Simulation summary

Compound & Symmetry & Case & Method & Remark & Result & observed \\
\hline
TaNb$_3$As$_2$P$_2$ & No. 8 & - & PET-OMat-S (machine-learned potential) & - & Voigt–Reuss–Hill shear modulus 97.53 GPa; Young's modulus (Voigt–Reuss–Hill average) 247.0 GPa & - \\
ordered Zr$_{0.5}$Ti$_{0.5}$Cl$_4$ & No. 3 & +0.5% biaxial strain parallel to (001) & CHGNet 0.3.0+D3(BJ) (machine-learned potential) & - & volume per atom 25.0 A^3/atom & - \\
wurtzite Si$_{0.5}$Ge$_{0.5}$ & - & - & MACE-MPA-0 (machine-learned potential) & without LO-TO splitting & highest phonon wavenumber at q = 0 (without LO–TO splitting) 320 1/cm & Si0.5Ge0.5 (diamond-type random alloy, Fd-3m): highest zone-centre phonon 490 cm⁻¹ (film, 300 K, Raman scattering) \\
BaMn2Sb2O8 & R-3 & - & PBE+U & - & net magnetization 0.00 μB per atom & - \\